First-principles data

crystal	symmetry	case	functional	remark	result	lab value
SbNbC2	-	free-standing 2D crystal	GGA-PBEsol	doubtful	electron affinity (EA) 5.12 eV	-
MoTe2	-	sheet	GGA-PBE	-	average DOS within approximately ±0.2 eV of the Fermi level 0.231 states/eV per atom	-
BaMnZn2	P4/mmm, #123	NSP calculation	GGA-PBEsol	-	average DOS within approximately ±0.4 eV of the Fermi level 1.501 states/eV per atom; E − EFM (FM-initialized reference) 937.4 meV per Mn atom	-
Ga3AlP2As2	Cm, #8	under uniaxial strain of -1.5% in the [001] direction	GGA-PBE	-	cell volume per atom 22.0 Å³ per atom	-
Pt4Pd	R-3m, #166	biaxial ε∥ = +0.8%, (0001) plane	rev-vdW-DF2	-	average DOS within approximately ±0.2 eV of the Fermi level 1.888 states/eV per atom	-
CaLa4ZnSe8	I-4, #82	-	GGA-PBE	-	cell volume per atom 26.4 Å³ per atom	-
SnWO5	Pmn21, #31	biaxial ε∥ = -3%, (010) plane	GGA-PBEsol	-	calculated bandgap energy 0.95 eV	-
TiCoSi	Pnma, #62	-	GGA-PBE	-	lattice parameter along the a axis 6.121 Å; lattice parameter b 3.710 Å; c lattice constant 6.890 Å	a = 6.1 Å (powder, Guinier X-ray diffraction, on the paper's own axes)
In3AlO6	Cm, #8	-	PW91	doubtful: it includes the strain energy of another functional's geometry	E_form -1.84 eV per atom	-
Na2AgI3	P-3m1, #164	-	MACE-MPA-0 (machine-learned potential)	-	K0 20 GPa	-
In3Al4P3As4	R3m, #160	-	DFT-LDA	-	hole effective mass (harmonic mean over directions) 0.186 m₀	-
Cu2NCl	P3m1, #156	-	PET-OMat-S (machine-learned potential)	-	K0 60 GPa	-
Ti3AlC2	P63/mmc	-	PET-OMat-S (machine-learned potential)	-	cell volume per atom 12.8 Å³ per atom	-
1T-SnSe2	P-3m1	at 8 GPa	PET-OMat-S+D3(BJ) (machine-learned potential)	-	cell volume per atom 21.9 Å³ per atom	SnSe2 (P-3m1) at ambient pressure: volume 25.73 Å³/atom (diffraction)
Ta2PbS6	C2/m, #12	-	PET-OMAD-S (machine-learned potential)	doubtful: it includes the strain energy of another functional's geometry	E_form -0.82 eV per atom	-
ZrSn3S8	R-3m, #166	-	PET-OMat-S+D3(BJ) (machine-learned potential)	-	K0 42 GPa	-